First-principles data

NaSe$_2$Tl (P-6m2, hexagonal)
functional: r2SCAN
cell volume per atom: 29.2 Å3/atom

HfAgZn2 (F-43m)
functional: optB86b-vdW
cell volume per atom: 16.6 Å3/atom

PtS$_6$SnTi (P3m1, trigonal)
functional: rVV10
cell volume per atom: 21.0 Å3/atom

C$_4$TaWZr$_2$ (Pmm2, orthorhombic)
functional: rev-vdW-DF2
cell volume per atom: 12.1 Å3/atom

MoNbW$_4$ (C2/m, monoclinic)
functional: MACE-MPA-0 (machine-learned potential)
cell volume per atom: 16.3 Å3/atom

Ta3MoSi2 (Cmmm)
functional: PET-OMAD-S (machine-learned potential)
cell volume per atom: 15.6 Å3/atom

ordered W$_{0.75}$Mo$_{0.25}$Se$_{0.5}$Te$_{1.5}$ (P3m1, trigonal), uniaxially strained by -1.2% along [1-100]
functional: r2SCAN+rVV10
cell volume per atom: 24.1 Å3/atom

FrAgCu2Se2 (C2/m), -1% biaxial strain in the (010) plane
functional: TM
cell volume per atom: 29.8 Å3/atom

O$_4$SnTi (I-4m2, tetragonal)
functional: PBEsol+U
cell volume per atom: 12.9 Å3/atom

AsF$_5$Rb$_2$ (I4mm, tetragonal)
functional: rSCAN
cell volume per atom: 19.0 Å3/atom

Zr2Cu3 (P4/nmm)
functional: HSE12s
cell volume per atom: 16.4 Å3/atom

AsB3O6 (C2)
functional: PBEsol
cell volume per atom: 10.9 Å3/atom

Ag$_5$Co (Cmmm, orthorhombic)
functional: r2SCAN
remark: not the ground state
cell volume per atom: 16.5 Å3/atom

Lu$_2$O$_6$PdZn (R-3, rhombohedral)
functional: BEEF-vdW
cell volume per atom: 12.4 Å3/atom

Ca$_2$F$_2$FeO$_2$ (I4/mmm, tetragonal)
functional: HSE06
cell volume per atom: 13.1 Å3/atom

Pt$_2$RhTa (P4/mmm, tetragonal)
functional: TM
cell volume per atom: 15.1 Å3/atom

AlAs$_5$Ga$_4$InP (Pmm2, orthorhombic)
functional: GFN1-xTB (tight binding)
cell volume per atom: 23.5 Å3/atom

NbRu2Al (Fm-3m), +1% biaxial strain in the (001) plane
functional: PBEsol
cell volume per atom: 14.5 Å3/atom
experiment: unstrained NbRu2Al (Fm-3m): volume 14.43 Å³/atom (diffraction)

CuGe$_2$SrZn (I-4m2, tetragonal)
functional: PBEsol
cell volume per atom: 18.7 Å3/atom

AgCsF$_6$Se (P312, trigonal)
functional: PET-MAD-S 1.6+D3(BJ) (machine-learned potential)
cell volume per atom: 21.1 Å3/atom

BaSrMnWO6 (F-43m)
functional: HSE06
cell volume per atom: 13.4 Å3/atom

OSr (P6$_3$/mmc, hexagonal)
functional: WC
cell volume per atom: 16.5 Å3/atom
experiment: OSr (Fm-3m): volume 17.01 Å³/atom (diffraction)

CoNi (Pm-3m, cubic)
functional: EAM (force field)
cell volume per atom: 11.1 Å3/atom

AgAl$_4$Co$_4$Cu (Pm, monoclinic)
functional: PET-OMat-S (machine-learned potential)
cell volume per atom: 13.0 Å3/atom